PBE0@PBE run on plumbous bromide (P-3m1), nanosheet, 1 layer finished: calculated band-gap energy = 4.42 eV [measured: bulk PbBr2 (Pnma): optical gap = 3.93 eV (8 K, two-photon excitation spectroscopy)]
GGA-PBE run on W3S4Se2 (Cm), nanosheet, 2 layers finished: calculated band-gap energy = 1.13 eV
WC run on Zn5MgO6 (Cm) finished: calculated band-gap energy = 1.00 eV
HSE06@PBE run on GaInSe2 (R3m), nanosheet, 1 layer finished: calculated band-gap energy = 2.33 eV
HSE06@PBE run on A-type lanthanum sesquioxide, (0001) facet, 18.1 Å film finished: calculated band-gap energy = 5.65 eV [measured: bulk La2O3 (P-3m1): band gap = 5.4 eV]
PBE0@PBE run on chalcopyrite silver gallium disulfide (I-42d), (110) facet, 6.1 Å film finished: calculated band-gap energy = 3.77 eV [measured: bulk AgGaS2 (I-42d): band gap = 2.7 eV (300 K, thermal gap)]
HSE06@PBE run on Lu2Si4TaNbO16 (P-4m2) finished: calculated band-gap energy = 4.81 eV
revPBE run on PtHfSi (Pnma) finished: calculated band-gap energy = 0.00 eV
HSE run on elemental silicon (C2/m), (001) facet, 11.1 Å film, hydrogen-capped finished: calculated band-gap energy = 1.83 eV [measured: bulk Si (diamond, Fd-3m): band gap = 1.14 eV (298 K)]
B3LYP run on AlGa3As2PSb (Pm) finished: calculated band-gap energy = 0.81 eV
vdW-DF-cx run on In2TeSe (Cm), nanosheet, 1 layer finished: calculated band-gap energy = 1.53 eV
WC run on Cu4Pt, (001) surface slab, about 13 Å thick ({110} on the underlying cubic axes) finished: calculated band-gap energy = 0.00 eV